Calculated properties

VRh7 (No. 225)
functional: PET-MAD-S 1.6 (machine-learned potential)
remark: without LO-TO splitting
maximum zone-center phonon frequency (no LO-TO splitting): 259 1/cm

Rb2Ag2SeTe (No. 187)
functional: PET-OMAD-S (machine-learned potential)
volume: 31.1 Å³/atom

VGeSi (No. 107), lattice parameters set to WGeSi values
functional: WC
density of states within about 0.2 eV of the Fermi energy: 0.448 states/eV per atom
mean Fermi speed: 4.748 10⁵ m/s

NaLi3Se2 (No. 115)
functional: PBEsol+D3
G_VRH: 19.87 GPa
VRH-averaged elastic modulus E: 50.26 GPa
elastic modulus C11: 65.38 GPa
elastic modulus C12: 20.65 GPa
elastic modulus C13: 20.63 GPa

wolframite-type nickel molybdate, +2.4% axial strain along [100] at fixed cross-section
functional: DFT-PBEsol
remark: not the ground state; without LO-TO splitting
maximum zone-center phonon frequency (no LO-TO splitting): 771 1/cm
measured: unstrained NiMoO4 (P2/c): highest zone-centre phonon 852 cm⁻¹ (polycrystal, 295 K, Raman spectroscopy)

Zr5NbC2N4 (No. 38)
functional: MACE-MPA-0 (machine-learned potential)
incompressibility: 211 GPa

Zr3SeS2 (No. 155)
functional: DFT (LDA)
volume: 17.7 Å³/atom

Co2PtNi (I4/mmm), -3% biaxial strain in the (100) plane, other dimensions held
functional: DFT-PBEsol
computed energy band gap: 0.00 eV

Ti3GaN2 (P63/mmc)
functional: DFT-PBEsol
lowest optical phonon frequency at Γ (imaginary shown as negative): 83.25 1/cm
e-ph resistivity at 300 K (I ∥ ab): 61.53 μΩ cm
ρc (phonon-limited, 300 K): 67.62 μΩ cm
electron-phonon coupling constant λ: 0.520
electron mean free path λ (300 K): 3.237 nm

Al4PAs2Sb (P-4m2)
functional: DFT (LDA)
incompressibility: 74 GPa

MgZn2O3 (No. 139), biaxial ε∥ = -1.6%, (001) plane
functional: PET-MAD-S 1.6 (machine-learned potential)
ΔE vs. the undeformed cell: 4.573 meV per atom
mean in-plane stress (negative in compression): -4.974 GPa

TiGaAl2 (I4/mmm), on the lattice of ZrGaAl2
functional: DFT (r2SCAN)
e-ph resistivity at 300 K (I ∥ ab): 12.96 μΩ cm
ρc (phonon-limited, 300 K): 16.14 μΩ cm
electron-phonon coupling constant λ: 0.232
electron mean free path λ (300 K): 11.47 nm

MgLaCu2 (No. 194)
functional: DFT (LDA)
enthalpy of formation: -0.14 eV/atom

CsPbBr2Cl (Cmc21)
functional: PET-OMat-S (machine-learned potential)
G_VRH: 6.72 GPa
VRH-averaged elastic modulus E: 17.56 GPa
highest zone-center phonon frequency of the computed cell: 151.1 1/cm
energy of mixing ΔE_mix (reference states: CsPbBr3 and CsPbCl3, both in space group Cmcm): 5.910 meV per atom
ν_VRH: 0.306
polycrystalline longitudinal sound velocity: 2.300 km s⁻¹

SrCaNb2B8 (Immm)
functional: DFT (LDA)
density of states within about 0.4 eV of the Fermi energy: 0.281 states/eV per atom

Ta3C2Si (No. 194)
functional: hybrid DFT (HSE06)
density of states within about 0.4 eV of the Fermi energy: 0.388 states/eV per atom

TiCoSi (No. 186)
functional: DFT-PBEsol
in-plane ρλ product: 12.80 10⁻¹⁶ Ω m²
ρλ product along [001]: 10.32 10⁻¹⁶ Ω m²
ν_VRH: 0.302
polycrystalline longitudinal sound velocity: 7.114 km s⁻¹
polycrystalline transverse sound velocity: 3.790 km s⁻¹
θD from elastic constants: 538.1 K

AlGa3Se6 (No. 1)
functional: hybrid DFT (HSE06)
enthalpy of formation: -0.77 eV/atom

ScZn3AlO6 (No. 160)
functional: DFT (r2SCAN)
remark: doubtful
phonon thermal conductivity along the c-axis at 300 K: 9.431 W m⁻¹ K⁻¹

NbPdCu4 (No. 216)
functional: hybrid DFT (HSE06)
ν_VRH: 0.301
polycrystalline longitudinal sound velocity: 5.384 km s⁻¹
polycrystalline transverse sound velocity: 2.873 km s⁻¹
θD from elastic constants: 405.7 K

Mn2CoIn (No. 216)
functional: mBEEF
remark: not the ground state
enthalpy of formation: 0.07 eV/atom

InGa3Te3S (P3m1), +1% biaxial strain in the (0001) plane
functional: HSE06+D3
computed energy band gap: 1.12 eV

MnHgCl2 (No. 12)
functional: PBEsol+SOC
largest local spin magnetic moment μ_spin: 4.371 μB
maximum on-site orbital magnetic moment (absolute value): 0.003 μB

Nb2CrCu (No. 225)
functional: DFT (r2SCAN)
remark: without LO-TO splitting
maximum zone-center phonon frequency (no LO-TO splitting): 248 1/cm

NaHgPS4 (No. 82)
functional: r²SCAN+SOC
harmonic mean of the directional hole effective masses: 1.565 m₀

NbW2AlN4 (No. 156)
functional: DFT (r2SCAN)
volume: 11.7 Å³/atom

LaRu2Si2N (I4/mmm), -3% uniaxial strain along [110]
functional: DFT (r2SCAN)
remark: without LO-TO splitting
maximum zone-center phonon frequency (no LO-TO splitting): 957 1/cm

Cs2PbCl2At2 (No. 139)
functional: hybrid DFT (HSE06)
computed Eg^dir: 3.066 eV

BaLaCu2Ge2 (No. 99)
functional: DFT-PBEsol
in-plane ρλ product: 19.52 10⁻¹⁶ Ω m²
ρλ product along [001]: 169.5 10⁻¹⁶ Ω m²
ν_VRH: 0.248
polycrystalline longitudinal sound velocity: 3.413 km s⁻¹
polycrystalline transverse sound velocity: 1.975 km s⁻¹
θD from elastic constants: 230.9 K

Ru3As2 (P-3m1)
functional: optB88-vdW
enthalpy of formation: 0.06 eV/atom

NiAg3In2 (No. 164)
functional: DFT-PBEsol
computed energy band gap: 0.00 eV

TiZrZn2 (No. 123)
functional: DFT-PBEsol
lowest optical phonon frequency at Γ (imaginary shown as negative): 150.0 1/cm